DFT results

Hg5SeTe4 (space group R3m) / Stillinger-Weber (force field) (remark: without LO-TO splitting) / highest zone-center phonon: 202 cm⁻¹
Tl2H2I3Br (space group Fmm2), +0.5% (001) biaxial strain / PET-MAD-S 1.6 (machine-learned potential) (remark: without LO-TO splitting) / highest zone-center phonon: 1302 cm⁻¹
manganese nickel oxide MnNiO2 (space group Cmmm) / rigid-ion Morse (force field) (remark: doubtful; without LO-TO splitting) / highest zone-center phonon: 692 cm⁻¹
MoPd2 (space group Immm) / r2SCAN meta-GGA (remark: without LO-TO splitting) / highest zone-center phonon: 213 cm⁻¹
GaAl2B2N5 (space group Cm), +1.8% shear strain between [001] and [010] / DFT (PBEsol) (remark: without LO-TO splitting) / highest zone-center phonon: 993 cm⁻¹
Ta-W-Ru compound Ta3W4Ru (space group Pmm2) / DFT (PBEsol) (remark: without LO-TO splitting) / highest zone-center phonon: 249 cm⁻¹
Ag-Al compound Ag5Al (space group P4/mmm) / vdW-DF-C09 (remark: without LO-TO splitting) / highest zone-center phonon: 265 cm⁻¹
Ca-Mg-Zn-Al compound CaMgZn2Al (space group I-4m2) / HSE03 (remark: without LO-TO splitting) / highest zone-center phonon: 260 cm⁻¹
BaNiBr6 (space group R-3m) / r2SCAN meta-GGA (remark: without LO-TO splitting) / highest zone-center phonon: 262 cm⁻¹
Nb-Co-Rh compound Nb10CoRh (space group C2/m), -3% (100) biaxial strain / r2SCAN meta-GGA (remark: without LO-TO splitting) / highest zone-center phonon: 259 cm⁻¹
CaCuO2 (space group P4/mmm) / HSE06 hybrid DFT (remark: without LO-TO splitting) / highest zone-center phonon: 596 cm⁻¹; vs experiment: CaCuO2 (infinite-layer, P4/mmm): highest zone-centre phonon 573 cm⁻¹ (film, 300 K, infrared reflectivity)
Ag-La-Zn-In compound AgLaZnIn2 (space group I4mm) / SevenNet-0 (machine-learned potential) (remark: without LO-TO splitting) / highest zone-center phonon: 184 cm⁻¹
ordered Rb0.75K0.25I (space group Cmmm), -2% (001) biaxial strain / DFT (PBEsol) (remark: without LO-TO splitting) / highest zone-center phonon: 110 cm⁻¹
vanadium cobalt silicide VCoSi (space group F-43m), +1.6% (001) biaxial strain / r2SCAN meta-GGA (remark: without LO-TO splitting) / highest zone-center phonon: 375 cm⁻¹
Co2RhNi3Mg6 (space group Immm), -2% biaxial strain in the (001) plane / DFT (PBEsol) (remark: without LO-TO splitting) / highest zone-center phonon: 364 cm⁻¹
chalcopyrite ZnSiP2 (space group I-42d) / DFT (PBEsol) (remark: without LO-TO splitting) / highest zone-center phonon: 483 cm⁻¹; vs experiment: highest zone-centre phonon 494 cm⁻¹ (optical phonon spectroscopy)
Pb4CGe3 (space group P-4m2) / rev-vdW-DF2 (remark: without LO-TO splitting) / highest zone-center phonon: 354 cm⁻¹
LiY2AuO2Te2 (space group P-4m2) / HISS (remark: without LO-TO splitting) / highest zone-center phonon: 487 cm⁻¹
Mo2WB2 (space group P4/mbm) / DFT (PBEsol) (remark: without LO-TO splitting) / highest zone-center phonon: 594 cm⁻¹
ordered SnS0.75Se0.25 (space group P4/mmm) / DFT (PBEsol) (remark: without LO-TO splitting) / highest zone-center phonon: 194 cm⁻¹
Nb-Mn compound Nb4Mn (space group I4/m), +2% (001) biaxial strain / PET-MAD-S 1.6 (machine-learned potential) (remark: without LO-TO splitting) / highest zone-center phonon: 236 cm⁻¹
strontium gold phosphide SrAuP (space group P-6m2) / PET-OMAD-S (machine-learned potential) (remark: without LO-TO splitting) / highest zone-center phonon: 240 cm⁻¹
SrBiAsO6 (space group P312) / DFT (PBEsol) (remark: without LO-TO splitting) / highest zone-center phonon: 638 cm⁻¹
Mg3S2Se (space group R3m) / DFT (PBEsol) (remark: without LO-TO splitting) / highest zone-center phonon: 363 cm⁻¹
V-Pt compound V5Pt (space group Cmmm) / HSE12s (remark: without LO-TO splitting) / highest zone-center phonon: 323 cm⁻¹
MoNiSi2 (space group P4/nmm) / r2SCAN meta-GGA (remark: without LO-TO splitting) / highest zone-center phonon: 456 cm⁻¹
GaAl5SbAs5 (space group P3m1), -4.5% (0001) biaxial strain / DFT (PBEsol) (remark: without LO-TO splitting) / highest zone-center phonon: 390 cm⁻¹
zirconium niobium tungsten germanide ZrNbW2Ge2 (space group P4mm) / PET-OMAD-S (machine-learned potential) (remark: without LO-TO splitting) / highest zone-center phonon: 261 cm⁻¹
scandium aluminum nitride Sc5AlN6 (space group Pmmm) / PET-OMAD-S (machine-learned potential) (remark: without LO-TO splitting) / highest zone-center phonon: 699 cm⁻¹
ordered In0.6Al0.4Sb (space group I-4m2) / r2SCAN meta-GGA (remark: without LO-TO splitting) / highest zone-center phonon: 318 cm⁻¹
selenium (Se) (space group Cmcm) / r2SCAN+D3(BJ) (remark: without LO-TO splitting) / highest zone-center phonon: 392 cm⁻¹; vs experiment: Se (trigonal, P3121): highest zone-centre phonon 237 cm⁻¹ (A1 Raman)
LuScTe2BrCl (space group Pmm2) / SevenNet-l3i5+D3(BJ) (machine-learned potential) (remark: without LO-TO splitting) / highest zone-center phonon: 260 cm⁻¹